Compound	Symmetry	System	Theory	Remark	Result	observed
CsIrS2	P63/mmc	-	SOGGA11	-	calculated minimum direct energy gap 1.371 eV	-
Y2C3N6	C2/m	-4.5% biaxial strain in the (001) plane, other dimensions held	HSE	-	calculated minimum direct energy gap 3.676 eV; E_strain 35.71 meV per atom; mean in-plane stress σ∥ (positive = tensile) -11.00 GPa	-
InGaBP3	P3m1	-3% uniaxial strain along [0001]	GW (G0W0 from PBEsol)	-	calculated minimum direct energy gap 0.624 eV	-
tetradymite-type Bi2Se2Te	-	ε_biax = +0.75% in the (0001) plane	HSE06+D3(BJ)	-	calculated minimum direct energy gap 1.014 eV; E_strain 0.860 meV per atom; mean in-plane stress σ∥ (positive = tensile) 0.631 GPa	unstrained Bi2Se2Te (alloy, R-3m): band gap 0.25 eV (ARPES at 10-80 K)
HfSnO4	Cmmm	ε_biax = +0.5% in the (001) plane	GLLB-SC	-	calculated minimum direct energy gap 4.851 eV	-
Sn2Ge3S2Se3	R3m	-	r²SCAN	doubtful: the gap is so narrow that the bands may be crossed or inverted	calculated minimum direct energy gap 0.416 eV	-
2H-WS2	P63/mmc	-	LC-ωPBE	-	calculated minimum direct energy gap 6.074 eV	smallest direct gap 1.98 eV (300 K, A exciton transition energy, exciton binding not added)
CdZnTe2	R3m	shear strain of +2.25% between the [1-100] and [0001] directions	HSE	-	calculated minimum direct energy gap 1.617 eV	-
spinel cadmium indate	-	-	DSH	-	calculated minimum direct energy gap 3.627 eV	-
SnSiO4	Cmmm	pressurized to 15 GPa	GW (G0W0 from HSE06)	-	calculated minimum direct energy gap 5.931 eV	-
Cs2Ge2O3	R-3m	-	GAM	-	calculated minimum direct energy gap 0.781 eV	-
Pb4Cd2S3Se3	C2/m	uniaxial strain ε = +1.5% along [010]	HSE	-	calculated minimum direct energy gap 1.094 eV; E_strain 1.245 meV per atom; uniaxial normal stress (compression negative) 1.024 GPa	-
FeSeS	Pmn21	+0.75% shear strain between [010] and [001]	HSE	-	calculated minimum direct energy gap 2.517 eV	-
stannite Cu2CdSiTe4	I-42m	-	TASK	-	calculated minimum direct energy gap 1.200 eV	-
BeCd2ZnTe4	R3m	-	HSE	-	calculated minimum direct energy gap 1.893 eV	-
AcBr2I	Cmcm	uniaxial strain ε = +1% along [010]	HSE	-	calculated minimum direct energy gap 3.981 eV	-
KBaSrO6I	R3	-	r²SCAN	-	calculated minimum direct energy gap 2.935 eV	-
thortveitite (Sc2Si2O7)	C2/m	+1% uniaxial strain along [001]	GGA-PBEsol	-	calculated minimum direct energy gap 4.574 eV	-
MgHgSe2	P3m1	cell parameters taken from MgHgS2	GGA-PBEsol	-	calculated minimum direct energy gap 0.329 eV	-
Rb2NaAgTiS4	C222	cell parameters taken from Rb2NaAgTiSe4	r²SCAN	-	calculated minimum direct energy gap 2.167 eV	-
AsOF	P-1	pressurized to 2 GPa	DD-RSH-CAM	-	calculated minimum direct energy gap 6.474 eV	-
HfPt4S10	C2/m	-	HSE	-	calculated minimum direct energy gap 1.840 eV	-
KTlH2Cl4	I422	-	HSE	-	calculated minimum direct energy gap 5.288 eV; reciprocal of the direction-averaged inverse hole effective mass 0.740 m₀	-
beta-silicon nitride	-	uniaxial strain ε = -1.5% along [11-20]	HSE	-	calculated minimum direct energy gap 5.987 eV	unstrained Si3N4 (Fd-3m): band gap 4.85 eV (powder, soft X-ray emission and absorption)